Computed values

Nb2SiC (P63/mmc) / DFT-r2SCAN / shear elastic modulus: 118 GPa / Young modulus: 299 GPa
ordered K₀.₅Li₀.₅CuSi₂O₆ (C2/m) / r²SCAN+U / shear elastic modulus: 29 GPa / Young modulus: 77 GPa
Ba4Zn2O (P4/mmm) / DFT-r2SCAN / shear elastic modulus: 15 GPa / Young modulus: 36 GPa
α-ThSi2-type lanthanum disilicide / DFT-r2SCAN / shear elastic modulus: 42 GPa / Young modulus: 107 GPa
LiZr₂Zn₃ (R3̄m) / DFT-r2SCAN / shear elastic modulus: 50 GPa / Young modulus: 128 GPa
LiMg2AlTe4 (I-42m) / DFT-r2SCAN / shear elastic modulus: 14 GPa / Young modulus: 37 GPa
UV₃₀C₃₀H (R3̄) / DFT-r2SCAN / shear elastic modulus: 179 GPa / Young modulus: 446 GPa
CaTe₂O₇ (Imma) / DFT-r2SCAN / shear elastic modulus: 80 GPa / Young modulus: 196 GPa
La2PbBi (Pmmn) / r²SCAN+rVV10 / shear elastic modulus: 27 GPa / Young modulus: 69 GPa
Cu₃In₅As₂Se₆ (I4̄3m) / r²SCAN+rVV10 / shear elastic modulus: 24 GPa / Young modulus: 64 GPa
Sc9Hf11C4N16 (C2/m) / DFT-r2SCAN / shear elastic modulus: 192 GPa / Young modulus: 458 GPa
Nd2Ni12P7 (P-6) / DFT-r2SCAN / shear elastic modulus: 78 GPa / Young modulus: 204 GPa
Ba₅Ta₆O₁₈ (P4/mmm) / DFT-r2SCAN / shear elastic modulus: 110 GPa / Young modulus: 279 GPa
Rb₂Zr₆O₆N₃ (P6₃/mcm) / DFT-r2SCAN / shear elastic modulus: 60 GPa / Young modulus: 153 GPa
gamma-Fe2SiO4 (Fd-3m) / r²SCAN+U / shear elastic modulus: 68 GPa / Young modulus: 183 GPa; vs expt.: shear modulus = 73.6 GPa (ultrasonic interferometry); Fe2SiO4 (Pnma): Young's modulus = 141 GPa (296 K, from the bulk modulus and Poisson's ratio measured by Chung)
LaTiTaO₆ (P3̄1m) / DFT-r2SCAN / shear elastic modulus: 50 GPa / Young modulus: 132 GPa
CaHf₂N₂ (R3̄m) / DFT-r2SCAN / shear elastic modulus: 49 GPa / Young modulus: 130 GPa
OsAl₂ (P6₂22) / DFT-r2SCAN / shear elastic modulus: 127 GPa / Young modulus: 316 GPa
Zr₂₄IrO₄₇ (P1) / DFT-r2SCAN / shear elastic modulus: 88 GPa / Young modulus: 230 GPa
MnHf₂N₄ (Fd3̄m) / DFT-r2SCAN / shear elastic modulus: 82 GPa / Young modulus: 214 GPa
LiCrSi₂O₆ (P2₁/c) / r²SCAN+U / shear elastic modulus: 80 GPa / Young modulus: 194 GPa
Li₃GaF₆ (trilithium hexafluorogallate) (Ia3̄) / r²SCAN+rVV10 / shear elastic modulus: 33 GPa / Young modulus: 84 GPa
Hf₁₂O₂₃ (P1) / DFT-r2SCAN / shear elastic modulus: 45 GPa / Young modulus: 125 GPa
AgMg3Pd(PO4)3 (Imma) / r²SCAN+rVV10 / shear elastic modulus: 63 GPa / Young modulus: 160 GPa
Co₂ZnSi (P4/mmm) / DFT-r2SCAN / shear elastic modulus: 107 GPa / Young modulus: 273 GPa
InGeSe (R3̄m) / r²SCAN+rVV10 / shear elastic modulus: 20 GPa / Young modulus: 51 GPa
NiPtSi₂ (Pmn2₁) / DFT-r2SCAN / shear elastic modulus: 83 GPa / Young modulus: 217 GPa
KPb₂BiSe₂S₂ (C2/m) / r²SCAN+rVV10 / shear elastic modulus: 23 GPa / Young modulus: 56 GPa
HfGeSi (Cmcm) / DFT-r2SCAN / shear elastic modulus: 87 GPa / Young modulus: 212 GPa
CaReB4 (Pbam) / DFT-r2SCAN / shear elastic modulus: 193 GPa / Young modulus: 443 GPa
IrBe₂Al (Fm3̄m) / DFT-r2SCAN / shear elastic modulus: 46 GPa / Young modulus: 128 GPa
MgBeAl2Si2N6 (P21) / DFT-r2SCAN / shear elastic modulus: 112 GPa / Young modulus: 266 GPa